DFT results

MgLi2H4 (No. 55) by r2SCAN -> calculated E_g 4.2 eV
Cs2CuMnCl6 (I4/mmm) by r2SCANh -> calculated E_g 1.3 eV
cubic GeV4S8 by HSEsol -> calculated E_g 1.0 eV; vs experimental value: band gap = 0.35 eV (cubic lacunar spinel, single crystal, 300 K, infrared reflectivity)
Al2Sr3O6 (No. 139) by HSE06 -> calculated E_g 3.7 eV; vs experimental value: Al2Sr3O6 (Pa-3): band gap = 6.3 eV